Calculated properties

Formula, Symmetry, Functional, Result, lab value
tetragonal Fe3SbAs2O12, I4_1md, r²SCAN+U, maximal altermagnetic spin-splitting energy 0.46 eV; average AM spin splitting 0.121 eV, -
monoclinic CoF3, C2/c, r²SCAN+U, density ρ 4.01 g/cm3; ΔE vs. competing phases -145 meV per atom, "CoF3 (hexagonal, R-3c): density = 3.88 g/cm³"
tetragonal Li3VO4, I-42m, DFT (PBEsol), calculated Eg (direct) 4.14 eV, "Li3VO4 (Pmn21): optical gap = 3.87 eV (single crystal, UV-visible transmission edge)"
Cs3CuAu2Sb2, C2/m, r²SCAN+rVV10, volume per atom 35.0 Å³ per atom, -
hexagonal TiFeB, P-62m, DFT (PBE), net magnetic moment μ 0.00 Bohr magnetons per atom, -
monoclinic CsRb2YBr6, C2/c, HSE06 hybrid DFT, calculated band gap 5.54 eV, -
orthorhombic LiEuCl3, Cmcm, "r²SCAN+U, with Eu²⁺ and U = 5 eV", bottom of the unoccupied 4f states (r2SCAN+U) 12.1 eV; uppermost filled 4f level position calculated with r2SCAN + Hubbard U 1.6 eV, -
Zr2Rh3Si, R-3m, r2SCAN meta-GGA, calculated band gap 0.00 eV, -